Computed values

PdIr4Sc5(110) slab (P4/mmm), slab thickness = 4.5 Å; HSE06 (remark: doubtful); N(E) within ~0.2 eV of EF 0.303 states/eV per atom
Sr2GeSe4 (Ama2), Bi substituting for Se (3-fold site), 1 in 16; PBEsol; net magnetic moment of the simulation cell (spin only) 1 μ_B; maximum local spin moment 0.272 μ_B
MgCu2SiSe4 (Pmn21), Rh substituting for Si, 1 in 4; r2SCAN+D3(BJ); net magnetic moment of the simulation cell (spin only) 1 μ_B; maximum local spin moment 0.469 μ_B
CuPdBa2N (P4/mmm), Cl dopant on a N site, 1/6 substitution; HSE06; N(E) within ~0.4 eV of EF 0.197 states/eV per atom
NbPt12Al3 (P4/mmm); r2SCAN+SOC; N(E) within ~0.4 eV of EF 0.438 states/eV per atom
Al3Se4 (C2/m); LDA; N(E) within ~0.4 eV of EF 0.188 states/eV per atom
CoTiSi4(11-20) slab (R-3m), slab thickness = 7.2 Å; HSEsol (remark: doubtful: it includes the strain energy of another functional's geometry); surface energy per unit area 2.1 J m-2
CoNbP(100) slab (Pnma), slab thickness = 9.1 Å; MACE-MPA-0 (machine-learned potential); surface energy per unit area 2.6 J m-2
LaBrI2 (Cmcm), sheet, 2 layers; HSE06+D3; ionization potential (IP) 6.9 eV
Sn3Te(110) slab (P4/mmm), slab thickness = 12.3 Å; PBEsol; surface energy per unit area 0.4 J m-2
Ta4Co3IrGe4 (R3m); MACE-MPA-0 (machine-learned potential); K0 151 GPa
RhTi2 (I4/mmm), Sr dopant on a Rh site, 1/9 substitution; HISS; N(E) within ~0.4 eV of EF 0.423 states/eV per atom
Cd2ZnTe3 (Cc), (010) surface, 13.5 Å film; bond-order (force field); surface energy per unit area 0.6 J m-2
Al3Pd3PtSi (R3), Ni dopant on a Pt site, 1/4 substitution; r2SCAN; energy of substitution 0.9 eV
Sn2In4Au3 (I-4m2), neutral Au-site vacancy (next to 4 In and 4 Sn), periodic cell with 45 atoms; PBEsol; N(E) within ~0.4 eV of EF 0.381 states/eV per atom
YLa2Mg (I-4m2), neutral O at an interstitial site, 36-atom cell, chemical potentials of the pure elements; r2SCAN; formation energy -5.9 eV
Rb2SrSnTe4 (I-42m), (001) surface, 19.9 Å film; r2SCAN+SOC (remark: doubtful: it includes the strain energy of another functional's geometry); surface energy per unit area 0.5 J m-2
LuScTaNbO8 (P2); r2SCAN; energy of mixing ΔE_mix (reference states: LuScTa2O8 and LuScNb2O8, both in space group P2) -0.584 meV per atom
HgPdLa(10-10) slab (P-62m), slab thickness = 20.0 Å; rev-vdW-DF2; vacuum work function 3.4 eV
Bi2SrO4 (C2/m); r2SCAN+D3(BJ); mean bond length at the Sr site for 7-fold coordination 2.612 Å
In4PSb3(11-20) slab (R3m), slab thickness = 11.2 Å; HSE06; calculated VBM–CBM gap 1.1 eV
CuNb2, (001) slab, thickness ≈ 9 Å; LDA; N(E) within ~0.2 eV of EF 1.083 states/eV per atom
Zn3HgCdTe5 (R3m); r2SCAN+D4; calculated VBM–CBM gap 0.8 eV
PbCs2F2Cl2(100) slab (I4/mmm), slab thickness = 12.2 Å; r2SCAN+SOC (remark: doubtful: it includes the strain energy of another functional's geometry); surface energy per unit area 0.2 J m-2
NiO2, Cl dopant on an O site in a sheet, 1/24 substitution; HSE06 (remark: doubtful); EA 6.8 eV
HfFe5 (F-43m), Al substituting for Fe (16-fold site), 1 in 20; PBEsol; energy of substitution -1.2 eV
Al3GaN4 (I-42m), neutral Al-site vacancy (site 1 of 2), periodic cell with 40 atoms; DD-r2SCANH; calculated widest gap in the density of states around EF 2.232 eV; calculated energy gap between occupied and unoccupied states 2.088 eV; net magnetic moment of the simulation cell (spin only) 3 μ_B; maximum local spin moment 0.499 μ_B; vs experimental value: Al3GaN4 (alloy, P63mc): band gap = 5.2 eV (film, doped, 295 K, photoluminescence)
GaMnSi(001) slab (I4/mmm), slab thickness = 9.2 Å; HSE06; vacuum work function 3.4 eV
Cu2O (P43212); r2SCAN; cell parameter a 3.709 Å; unit cell dimension c 11.15 Å; calculated density 6.196 g/cm3; mean distance to the closest neighbouring atom 1.855 Å; minimum nearest-neighbour distance 1.855 Å; vs experimental value: Cu2O (Pn-3m): density = 6.1 g/cm³
Ti4HfC5 (I4/m), Ta dopant on a Ti site, 1/12 substitution; PBEsol; N(E) within ~0.4 eV of EF 0.184 states/eV per atom
SnCuSbSe3(010) slab (P21/m), slab thickness = 4.0 Å; PBEsol; surface energy per unit area 0.3 J m-2
BaMoF6 (R-3), V substituting for Mo, 1 in 4; PBEsol; energy of substitution -2.2 eV